{"formula": "BCoNi", "sg": "Fmmm, no. 69", "case": "biaxial ε∥ = -2.4%, (100) plane", "xc": "DFT (PBEsol)", "density of states N(E) averaged over approximately EF ± 0.2 eV [states/eV per atom]": 0.807, "spin polarization ratio near the Fermi energy [%]": -21.24, "maximum spin magnetic moment on a single atom [μ_B]": 0.538, "ΔE vs. the undeformed cell [meV atom⁻¹]": 17.64, "average in-plane stress (σxx + σyy)/2 (tensile > 0) [GPa]": -14.35}
{"formula": "ordered Sn₀.₅Si₀.₅O₂", "sg": "I4̄, no. 82", "case": "biaxial ε∥ = +0.5%, (110) plane", "xc": "DFT (PBEsol)", "relative change in the (110) interplanar spacing [%]": -0.386}
{"formula": "zinc blende carborundum", "case": "P = 5 GPa", "expt.": "SiC (F-43m) at ambient pressure: volume = 10.35 Å³/atom (diffraction)", "xc": "DFT-LDA", "volume per atom [Å³/atom]": 10}
{"formula": "ordered Zr₀.₅Ti₀.₅CoSi₂", "sg": "Pm, no. 6", "case": "biaxial ε∥ = +2%, (100) plane", "xc": "DFT (PBE)", "density of states N(E) averaged over approximately EF ± 0.2 eV [states/eV per atom]": 0.532}